formula  symmetry  case  functional  remark  result  measured
Ni2 P2 Zr1  I4/mmm, tetragonal  +1% biaxial strain in the (100) plane  optB86b-vdW  -  density of electronic states g(E) within roughly 0.2 eV on either side of the Fermi level 0.432 states/eV per atom; ΔE vs. the undeformed cell 2.554 meV atom⁻¹; average in-plane stress (tensile positive) 2.967 GPa  -
Ge3 Pt4 Si1 Ti4  Amm2, orthorhombic  -  DD-RSH-CAM  -  calculated band gap 1.4 eV  -
Ni2 W1  Immm, orthorhombic  +2% biaxial strain in the (001) plane  DFT-PBEsol  -  lowest optical phonon frequency at Γ (imaginary shown as negative) 130.5 cm-1  -
Ag1 Ga1 Hg2 Te4  I-42m, tetragonal  -1.2% biaxial strain in the (001) plane  DFT-r2SCAN  -  ε_⊥ (normal to the (001) plane) 1.606 %  -
InSi3C3N  Pm  -  DFT-PBEsol  -  hole conductivity effective mass (directional harmonic mean) 0.638 m_e; G_Hill 136.8 GPa; Young's modulus (Voigt–Reuss–Hill average) 334.2 GPa; Voigt-Reuss-Hill Poisson ratio ν_VRH 0.221; theoretical Vickers hardness (H_v, empirical model) 20.66 GPa  -
Au1 Ge1 Sr1 Zn2  I4mm, tetragonal  -  AM05  -  density of electronic states g(E) within roughly 0.2 eV on either side of the Fermi level 0.307 states/eV per atom  -
MnGa2S4  I-4  -  PBEsol+DMFT  -  maximum dynamically screened moment of a d shell in the paramagnetic state 4.802 μB; max. d-shell μ_inst 4.823 μB  -
Al1 In3 P4  R3m, rhombohedral  -  DFT-r2SCAN  -  mean atomic volume 24 Å³/atom  -
KNaLiSb  R3m  -  DFT-r2SCAN  -  E_f -0.6 eV/atom  -
Bi1 Nb1 O4  C2/c, monoclinic  -2% biaxial strain in the (001) plane  LC-ωPBE  without LO-TO splitting  highest Γ-point phonon frequency 799 cm-1  unstrained Bi1 Nb1 O4 (Pnna): highest zone-centre phonon 894 cm⁻¹ (powder, Raman scattering at room temperature)
SnSTe  P-3m1  -  optB88-vdW  without LO-TO splitting  highest Γ-point phonon frequency 265 cm-1  -
Cs3RbAu4  Pm-3m  -  DFT-r2SCAN  -  effective mass of electrons 0.37 m_e  -
LuZnGa2  P4/mmm  -  WC  -  density of electronic states g(E) within roughly 0.2 eV on either side of the Fermi level 0.265 states/eV per atom; average Fermi velocity 9.294 10⁵ m/s  -
Pt  -  +1% uniaxial strain along [111]  SCAN+rVV10  -  in-plane ρ_0 × λ (⊥ c) 3.393 10⁻¹⁶ Ω m²; ρ_0 × λ (∥ c) 3.591 10⁻¹⁶ Ω m²; ΔE vs. the undeformed cell 0.447 meV atom⁻¹; uniaxial tensile stress (negative in compression) 1.235 GPa  -
Bi1 Co1 Te1  Pmn2_1, orthorhombic  -  mBEEF  -  density of electronic states g(E) within roughly 0.2 eV on either side of the Fermi level 0.374 states/eV per atom  -
Cd2 Se1 Te1  I-42d, tetragonal  at 0.5 GPa  r2SCAN+SOC  -  calculated lowest direct bandgap 0.884 eV  -
Co2 Mn1 Ta2 V1  C2/m, monoclinic  -  DFT-r2SCAN  doubtful  net spin moment 0.5 μ_B/atom  -
Mo1 N1 Ti1  Pmn2_1, orthorhombic  -  DFT-HSE06  -  density of electronic states g(E) within roughly 0.2 eV on either side of the Fermi level 0.402 states/eV per atom  -
P2 Pb1 Rb4  R-3m, rhombohedral  -  DFT (LDA)  -  calculated band gap 0.0 eV  -
Hf1 Ir1 Si2  Pmn2_1, orthorhombic  -  HSE12s  -  density of electronic states g(E) within roughly 0.2 eV on either side of the Fermi level 0.294 states/eV per atom  -
Be1 Li1 P1  P4/nmm, tetragonal  +1.5% uniaxial strain along [001], other dimensions held  GW (G0W0 from PBE)  -  calculated lowest direct bandgap 2.415 eV  -
Ag1 Hg1 Mg2 Zn2  C2/m, monoclinic  +2.25% biaxial strain in the (001) plane  DFT-HSE06  doubtful  ΔE vs. the undeformed cell 8.133 meV atom⁻¹  -
Mo1 O6 Ra2 Y1  Fm-3m, cubic  -  PET-MAD-S 1.6 (machine-learned potential)  without LO-TO splitting  highest Γ-point phonon frequency 657 cm-1  -
Pb2AlTaO6  Fm-3m  -1% biaxial strain in the (001) plane  MS2  -  calculated lowest direct bandgap 2.586 eV  -